First-principles data

We ran PBEsol on iron sesquisulfide (R-3c, no. 167) (+3% [0001] uniaxial strain, lateral dimensions fixed) and found that its theoretical electronic band gap is 0.0 eV.
When WMoO4 (P-3m1) is calculated with PBE0, the theoretical electronic band gap is 1.6 eV.
When TiZrBa2O6 (P4/mmm, no. 123) is calculated with r2SCAN, the theoretical electronic band gap is 2.1 eV. Measurements on TiZrBa2O6 (alloy, Pm-3m) find a band gap of 3.3 eV (diffuse reflectance).
When delta-gallia (at a pressure of 5 GPa) is calculated with PBE0@PBE, the theoretical electronic band gap is 4.7 eV. In the lab, Ga2O3 (β, C2/m) at ambient pressure shows a band gap of 4.6 eV.
We ran GW (G0W0 from PBE) on zinc-blende ZnS (F-43m, no. 216) and found that its theoretical electronic band gap is 3.1 eV. Experimentally, ZnS (F-43m) has a band gap of 3.7 eV (zinc blende).
When zinc-blende gallium(III) nitride (uniaxial strain ∥ [111]: +3%) is calculated with HSE06@PBE, the theoretical electronic band gap is 2.5 eV. As measured, unstrained GaN (zincblende, F-43m) has a band gap of 3.27 eV (direct).
We ran PBE+D3(BJ) on CdZnMg4O6 (Pm, no. 6) (biaxially strained by +1% in the (001) plane) and found that its theoretical electronic band gap is 2.4 eV.
We ran rev-vdW-DF2 on FeCo3 (Pm-3m, no. 221) and found that its theoretical electronic band gap is 0.0 eV.
We ran HSE06@PBE on 8H-carborundum (P6_3mc, no. 186) and found that its theoretical electronic band gap is 2.7 eV. Measurements on SiC (P63mc) find a band gap of 2.8 eV (8-layer polytype, optical).
When CdZnC2O6 (R-3, no. 148) is calculated with HSE06, the theoretical electronic band gap is 5.4 eV.
We ran HSE06 on VCsAs2Te7 (C2, no. 5) and found that its theoretical electronic band gap is 0.6 eV.
When Al4PAs2Sb (Pm, no. 6) is calculated with HSE06, the theoretical electronic band gap is 1.4 eV.
When Al2NP (P3m1, no. 156) (at a pressure of 15 GPa) is calculated with PBE0, the theoretical electronic band gap is 1.1 eV.
When ZrHfGe2O8 (Amm2, no. 38) is calculated with PBE, the theoretical electronic band gap is 1.0 eV.
We ran B3LYP on AlGaInAs3 (P3m1, no. 156) and found that its theoretical electronic band gap is 1.3 eV.
We ran r2SCAN on silicon dioxide (Cmcm, no. 63) (biaxially strained by -0.5% in the (100) plane) and found that its theoretical electronic band gap is 6.2 eV. In the lab, unstrained SiO2 (amorphous, fused silica) shows a band gap of 9.0 eV (298 K).